{"compound": "Rb₂InBiI₆", "space_group": "No. 146", "method": "HSE12s", "calculated lowest direct bandgap [eV]": 1.565}
{"compound": "SnPtS₄", "space_group": "No. 10", "method": "rVV10", "remark": "without LO-TO splitting", "ω_max(Γ) [cm⁻¹]": 316}
{"compound": "C₁₂H₈AgN₅O₃", "space_group": "No. 5", "system": "at a pressure of 1.5 GPa", "method": "DD-r²SCANH", "calculated lowest direct bandgap [eV]": 4.808}
{"compound": "CaYPd4Si2P2", "space_group": "P4mm", "system": "+2% uniaxial strain along [110]", "method": "r2SCAN", "R(589 nm) [%]": 43.95, "589 nm refractive index": 2.426, "extinction coefficient at 589 nm": 2.361, "193 nm refractive index": 1.899, "extinction coefficient at 193 nm": 1.642}
{"compound": "C6H6", "space_group": "Pbca", "method": "r²SCAN+D3(BJ)", "maximum first-shell H–neighbour separation r_max [Å]": 1.084}
{"compound": "Mn5Pt4Au", "space_group": "P4/mmm", "system": "spins ferromagnetic", "method": "HSE06", "remark": "doubtful: it includes the strain energy of another functional's geometry", "E_form [eV/atom]": -0.7}
{"compound": "B2 RuGa", "space_group": "No. 221", "system": "biaxial ε∥ = +0.75%, (001) plane", "method": "r2SCAN", "mass per unit volume [g/cm³]": 10.43, "mean nearest-neighbour distance [Å]": 2.604, "shortest bond length from Ga to its first coordination sphere [Å]": 2.604, "maximum first-shell Ga–neighbour separation r_max [Å]": 2.604, "εzz (z normal to the (001) plane) [%]": -0.773}
{"compound": "ZrHfSe₂Te₂", "space_group": "No. 10", "system": "uniaxial [100] strain of +1.5%", "method": "LDA", "strain-induced change in total energy [meV per atom]": 0.835, "uniaxial stress σ (positive in tension) [GPa]": 0.614}
{"compound": "Ag₇Cu", "space_group": "No. 225", "method": "SevenNet-0 (machine-learned potential)", "E_form [eV/atom]": 0.0}
{"compound": "ZrTi₅S₈", "space_group": "No. 65", "system": "uniaxial [001] strain of -3%", "method": "r2SCAN", "V/N [A^3/atom]": 17}
{"compound": "Rh₄CuAl₃", "space_group": "No. 166", "system": "ε = +1% along [1-100], all other strain components zero", "method": "r2SCAN", "mean nearest-neighbour distance [Å]": 2.550, "shortest bond length from Al to its first coordination sphere [Å]": 2.533, "maximum first-shell Al–neighbour separation r_max [Å]": 3.015}
{"compound": "tetragonal U₃Si", "system": "biaxial ε∥ = +0.8%, (100) plane", "method": "HSE06", "calculated VBM–CBM gap [eV]": 0.0, "experiment": "unstrained U3Si (I4/mcm): band gap = 0 eV (metallic, no gap)"}
{"compound": "Ru₃GaC", "space_group": "No. 221", "method": "MACE-MPA-0 (machine-learned potential)", "G_VRH [GPa]": 97.53, "Young's modulus (Voigt–Reuss–Hill average) [GPa]": 264.9, "C11 [GPa]": 506.9, "C12 [GPa]": 212.4, "C44 [GPa]": 73.59, "Poisson's ratio (Voigt–Reuss–Hill average)": 0.358}
{"compound": "TiPtO₄", "space_group": "No. 12", "method": "rev-vdW-DF2", "absorption edge at α = 10 μm⁻¹ [eV]": 2.183, "R(589 nm) [%]": 28.65, "589 nm refractive index": 3.250, "extinction coefficient at 589 nm": 0.399, "193 nm refractive index": 1.777, "extinction coefficient at 193 nm": 2.034}
{"compound": "CuCd₂GaSe₄", "space_group": "No. 31", "method": "PBEsol", "median of the optical transition energies [eV]": 4.054}
{"compound": "Pd₂GeS₆", "space_group": "No. 12", "method": "r2SCAN", "remark": "doubtful: it includes the strain energy of another functional's geometry", "E_form [eV/atom]": -0.3}
{"compound": "Sr₂Pd₃CuBi₄", "space_group": "No. 115", "system": "ε = -2.4% along [100], all other strain components zero", "method": "r2SCAN", "density of states N(E) averaged over approximately EF ± 0.2 eV [states/eV per atom]": 0.422, "strain-induced change in total energy [meV per atom]": 3.314, "uniaxial stress σ (positive in tension) [GPa]": -2.030}
{"compound": "delafossite YCuO₂", "space_group": "No. 166", "system": "biaxial ε∥ = +2.4%, (10-10) plane", "method": "HSE06", "εzz (z normal to the (10-10) plane) [%]": -1.841}
{"compound": "Zr₅Ge₃", "space_group": "No. 193", "system": "biaxial ε∥ = -1%, (0001) plane", "method": "PET-MAD-S 1.6 (machine-learned potential)", "V/N [A^3/atom]": 20}
{"compound": "Hf₂TiN", "space_group": "No. 65", "method": "PBEsol", "E_form [eV/atom]": -0.9}
{"compound": "Sc₂MnAgC", "space_group": "No. 123", "method": "r2SCAN", "unit-cell parameter a [Å]": 4.579, "lattice constant c [Å]": 3.901, "mass per unit volume [g/cm³]": 5.375, "mean nearest-neighbour distance [Å]": 2.297, "shortest bond length from Mn to its first coordination sphere [Å]": 1.950, "maximum first-shell Mn–neighbour separation r_max [Å]": 1.950}
{"compound": "Ta2Pt2AlIn", "space_group": "P-4m2", "method": "r2SCAN", "remark": "doubtful", "directionally averaged hole effective mass (harmonic mean) [m₀]": 0.224}
{"compound": "HoSH", "space_group": "P-6m2", "method": "LDA", "net magnetization [μB/atom]": 1.3}
{"compound": "C₁₀H₈I₂N₂Ni", "space_group": "No. 15", "method": "r²SCAN+rVV10", "average distance from the Ni site to its 2 nearest neighbors [Å]": 1.929}
{"compound": "HfCr₂TiN₂", "space_group": "No. 6", "method": "SevenNet-l3i5 (machine-learned potential)", "V/N [A^3/atom]": 12}
{"compound": "rhombohedral NaNiO₂", "method": "r2SCAN", "density of states N(E) averaged over approximately EF ± 0.2 eV [states/eV per atom]": 0.527, "mean Fermi speed [10⁵ m/s]": 1.345, "spin polarization near the Fermi level [%]": 100, "maximum spin magnetic moment on a single atom [μB]": 0.946, "experiment": "NaNiO2 (monoclinic Jahn-Teller distorted layered structure, C2/m): ordered moment = 1 μB (powder, for Ni, neutron diffraction)"}
{"compound": "HfZrO₂Se₂", "space_group": "No. 25", "method": "PBEsol", "unit-cell parameter a [Å]": 3.930, "length of lattice vector b [Å]": 3.943, "lattice constant c [Å]": 7.564, "mass per unit volume [g/cm³]": 6.513, "mean nearest-neighbour distance [Å]": 2.219, "shortest bond length from Se to its first coordination sphere [Å]": 2.687}
{"compound": "Sc₂In₂GaN₅", "space_group": "No. 160", "method": "PET-OMat-S (machine-learned potential)", "G_VRH [GPa]": 84.74, "Young's modulus (Voigt–Reuss–Hill average) [GPa]": 218.9, "C11 [GPa]": 322.2, "C12 [GPa]": 127.7, "C13 [GPa]": 86.12, "C33 [GPa]": 331.7}
{"compound": "ScPt₆Ga", "space_group": "No. 123", "method": "HSE06", "lowest zone-center optical phonon frequency (negative if imaginary) [cm⁻¹]": 79.00}
{"compound": "NbW₂Pt₂Al₄", "space_group": "No. 21", "system": "at a pressure of 4 GPa", "method": "LDA", "remark": "doubtful: the average over energy may be far from the value at the Fermi level itself, and can even change the other way", "density of states N(E) averaged over approximately EF ± 0.2 eV [states/eV per atom]": 0.704}
{"compound": "Ba₂WO₅", "space_group": "No. 62", "system": "biaxial ε∥ = +0.5%, (001) plane", "method": "PET-OMAD-S (machine-learned potential)", "strain-induced change in total energy [meV per atom]": 0.323, "average in-plane stress (tensile positive) [GPa]": 0.698}
{"compound": "Pt₂GaSi", "space_group": "No. 11", "method": "r²SCAN-L", "remark": "doubtful: it includes the strain energy of another functional's geometry", "E_form [eV/atom]": -0.6}